DFT (r2SCAN) gives NbCuSiH (P4/nmm) a mean atomic volume of 11.1 Å^3/atom. r2SCAN+U gives Sr4Mn4O11 (No. 65) a mean atomic volume of 12.0 Å^3/atom. When LuOBr (P4/nmm) is measured, the volume is 19.73 Å³/atom (293 K, diffraction). r2SCAN+rVV10 predicts that LuOBr (No. 166) has a mean atomic volume of 19.6 Å^3/atom. DFT (r2SCAN) predicts that CeRu2Ge2 (No. 139) has a mean atomic volume of 18.2 Å^3/atom. DFT (r2SCAN) predicts that SmMnCoSiC (Amm2) has a mean atomic volume of 13.9 Å^3/atom. DFT (r2SCAN) gives Ni3C (No. 167) a mean atomic volume of 9.6 Å^3/atom. DFT (r2SCAN) gives OsAsTe (No. 14) (spin-restricted) a mean atomic volume of 20.1 Å^3/atom. DFT (PBE) predicts that KCuZnSe2 (I-4m2) has a mean atomic volume of 23.1 Å^3/atom. DFT (r2SCAN) predicts that V2O2(OH)3 (No. 8) has a mean atomic volume of 8.6 Å^3/atom. DFT (r2SCAN) predicts that ZrNb3O6 (No. 148) has a mean atomic volume of 14.1 Å^3/atom. hybrid DFT (HSE06) gives Ba2SrCu3O6 (No. 12) a mean atomic volume of 15.0 Å^3/atom. Measurements on BiOBr (P4/nmm) find a volume of 20.64 Å³/atom (diffraction). HSEsol predicts that BiOBr (P213) has a mean atomic volume of 21.1 Å^3/atom. r2SCAN+U predicts that OsMoCl8 (P2) has a mean atomic volume of 26.1 Å^3/atom. DFT (PBEsol) predicts that Ta4Ru3B3 (No. 186) has a mean atomic volume of 12.8 Å^3/atom. hybrid DFT (HSE06) gives LaLuN2 (No. 166) a mean atomic volume of 15.9 Å^3/atom. DFT (PBE) gives NaNi2P2 (I4/mmm) a mean atomic volume of 14.0 Å^3/atom. r2SCAN+rVV10 predicts that LaAlN2 (No. 122) has a mean atomic volume of 14.0 Å^3/atom. DFT (r2SCAN) predicts that CsPdSn (I-42m) has a mean atomic volume of 34.4 Å^3/atom. In the lab, ScN (Fm-3m) shows a volume of 10.94 Å³/atom (diffraction). DFT (PBE) gives ScN (No. 63) a mean atomic volume of 13.4 Å^3/atom. DFT (r2SCAN) gives Li3Ag2F12 (No. 35) a mean atomic volume of 11.7 Å^3/atom. r2SCAN+rVV10 gives Pb3HS3Br (No. 8) a mean atomic volume of 26.2 Å^3/atom. DFT (r2SCAN) predicts that LiMn2N3 (No. 151) has a mean atomic volume of 8.3 Å^3/atom. DFT (r2SCAN) gives HfAg (No. 129) (spin-restricted) a mean atomic volume of 19.7 Å^3/atom. DFT (r2SCAN) gives MnBe3 (No. 123) a mean atomic volume of 8.7 Å^3/atom.